Formula & Space group & Case & Functional & Remark & Result & lab value \\
\hline
ordered LuAuSn$_{0.5}$Ge$_{0.5}$ & P3m1 & 1 + 1 superlattice & r²SCAN & - & cell volume per atom 21.4 Å³ per atom & - \\
Zn2AsBr & - & sheet, two layers, parallel, Br over Zn & PBE+D3(BJ) & doubtful & work function 3.99 eV & - \\
CrPCl & - & two-dimensional (2D) nanosheet & vdW-DF-C09 & doubtful: it includes the strain energy of another functional's geometry & heat of formation -0.30 eV/atom & - \\
Ag$_2$O (silver(I) oxide) & Fm-3m & - & MACE-MPA-0 (machine-learned potential) & - & cell volume per atom 15.9 Å³ per atom & Ag2O (Pn-3m): volume 17.50 Å³/atom (diffraction) \\